Simulation summary

| Crystal | Symmetry | System | measured | Theory | Theoretical smallest direct gap [eV] |
|---|---|---|---|---|---|
| rutile titanium dioxide | P4$_{2}$/mnm | +0.75% isotropic strain within the (001) plane | unstrained TiO2 (rutile, P42/mnm): smallest direct gap = 3.2 eV | GW (G0W0@PBE) | 3.273 |
| orthorhombic HgZnPI | Pmm2 | - | - | HSE06@PBE | 2.090 |
| ilmenite-type MnGeO3 | R-3 | at 15 GPa | - | GGA-PBEsol | 1.344 |
| rhombohedral RbLiNb$_{2}$O$_{6}$ | R32 | - | - | WC | 1.669 |
| GeSi3O8 | C2 | +1% biaxial strain in the (001) plane | - | HSE06@PBE | 6.549 |
| trigonal tin dioxide (SnO$_{2}$) | P3$_{2}$21 | fixed TiO$_{2}$ cell | unstrained SnO2 (P42/mnm): band gap = 3.62 eV (300 K) | PBE0 | 4.370 |
| GeSb2Te4 | - | sheet | - | GGA-PBE | 0.581 |
| KO4I | I41/a | on the lattice of KO4Br | - | HSE06@PBE | 4.105 |
| ZrGe2SiO8 | Cmmm | -1.6% biaxial strain in the (001) plane | - | HSE06@PBE | 4.135 |
| monoclinic ordered Ga$_{0.75}$Al$_{0.25}$P | Cm | -1% isotropic strain within the (010) plane | - | GGA-PBEsol | 1.663 |
| rhombohedral KPt$_{2}$S$_{3}$ | R$\bar{3}$m | - | - | GW (G0W0@PBEsol) | 1.993 |
| MgZnO2 | P4/mmm | +1% biaxial strain in the (001) plane | MgZnO2 (alloy, P63mc): band gap = 4.5 eV (film) | GGA-PBE | 2.506 |
| cubic ordered Ga$_{0.75}$Al$_{0.25}$N | P$\bar{4}$3m | - | Ga0.75Al0.25N (alloy, P63mc): band gap = 3.95 eV (film, 106 nm, 300 K, spectroscopic ellipsometry) | HSE06@PBE | 3.402 |
| trigonal Ge$_{2}$Y$_{2}$Te$_{5}$ | P$\bar{3}$m1 | (0001) biaxial strain, ε$_{∥}$ = +1.5%, ε$_{⊥}$ = 0 | - | HSE06@PBE | 1.341 |
| tetragonal MgAg$_{2}$SiSe$_{4}$ | I$\bar{4}$ | - | - | MS2 | 1.561 |
| orthorhombic sodium nitrite (NaNO$_{2}$) | Imm2 | - | optical gap = 3.14 eV (293 K) | PBE0@PBE | 5.388 |